CHGNet 0.3.0 (machine-learned potential) predicts that FeNiB₂ (Pmn2₁) (+1.5% uniaxial strain along [100], other dimensions held) has an E_strain of 1.856 meV per atom and a uniaxial stress (tension positive) of 4.452 GPa.
PET-OMAD-S (machine-learned potential) predicts that Cs2SnGeI6 (P4/m) (-2% uniaxial strain along [100]) has an E_strain of 0.901 meV per atom and a uniaxial stress (tension positive) of -0.324 GPa.
HSE06@PBE gives wurtzite carborundum a theoretical lowest direct bandgap of 5.041 eV. Experimentally, SiC (cubic, F-43m) has a smallest direct gap of 6.0 eV (300 K).
r²SCAN gives C14 Laves phase YbMg₂ a V/N of 28 Å³ per atom. When it is measured, the volume is 28.33 Å³/atom (diffraction).
GGA-PBEsol predicts that SnGe₂SiO₈ (Pm) has a lattice constant a of 4.440 Å, a b-axis length of 2.923 Å, a c-axis length of 8.956 Å, a crystal density of 6.002 g/cm³, a mean NN distance of 1.866 Å and a conventional unit cell angle β of 90.63 °.
GGA-PBE predicts that Mg₅S₂Se₂Te (R3m) has a theoretical bandgap energy of 1.3 eV.
LDA predicts that ordered Ge₀.₅Si₀.₅O₂ (Cc) (on the lattice of SnSiO4) has an effective mass of electrons of 0.96 mₑ.
LAK predicts that ordered PtGe₀.₁₂₅Si₀.₈₇₅ (Cm) (-0.5% biaxial strain in the (010) plane) has a theoretical bandgap energy of 0.0 eV.
LDA predicts that SnHf₃O₈ (P3m1) (+1.6% biaxial strain in the (0001) plane) has an ε⊥ (normal to the (0001) plane) of -2.232 %.
GGA-PBEsol predicts that Na3As (P63/mmc) has a lattice constant a of 5.045 Å, a c-axis length of 8.987 Å, a crystal density of 2.412 g/cm³ and a mean NN distance of 2.940 Å. Measurements on Na3As (P63/mmc) find a = 5.088, c = 8.982 Å (Na3As type) and a density of 2.328 g/cm³ (hexagonal).
GGA-PBE gives CdZnSiTe₄ (Aem2) (remark: doubtful) an orientationally averaged effective hole mass (harmonic average) of 0.326 mₑ.
GFN1-xTB (tight binding) gives ZB indium monophosphide (+1% biaxial strain in the (001) plane) (remark: without LO-TO splitting) an ω_max(Γ) of 329 1/cm. When unstrained InP (zinc blende (B3), F-43m) is measured, the highest zone-centre phonon is 306.9 cm⁻¹ (confocal micro-Raman).
GGA-PBEsol predicts that Ga₂Al₂PSb₃ (Pm) (+0.75% biaxial strain in the (001) plane) has a lattice constant a of 6.984 Å, a b-axis length of 4.242 Å, a c-axis length of 7.263 Å, a crystal density of 4.550 g/cm³, a mean NN distance of 2.526 Å and a smallest first-neighbour distance of gallium of 2.399 Å.
PET-OMat-S+D3(BJ) (machine-learned potential) predicts that Mo2Se3Te (P3m1) (P3m1 order with 6% unlike pairs) has a V/N of 21 Å³ per atom.
PBE+D3(BJ) predicts that WSeTe (R3m) has a V/N of 22 Å³ per atom.
GGA-PBE gives orthorhombic bismuth(III) fluoride a lattice constant a of 6.549 Å, a b-axis length of 7.105 Å, a c-axis length of 5.098 Å, a crystal density of 7.447 g/cm³, a mean NN distance of 2.324 Å and a shortest Bi–X distance (X any atom) of 2.263 Å. When BiF3 (Pnma) is measured, a = 6.56, b = 7.017, c = 4.845 Å (powder XRD, on the paper's own axes). When BiF3 (phase not stated) is measured, the density is 8.3 g/cm³.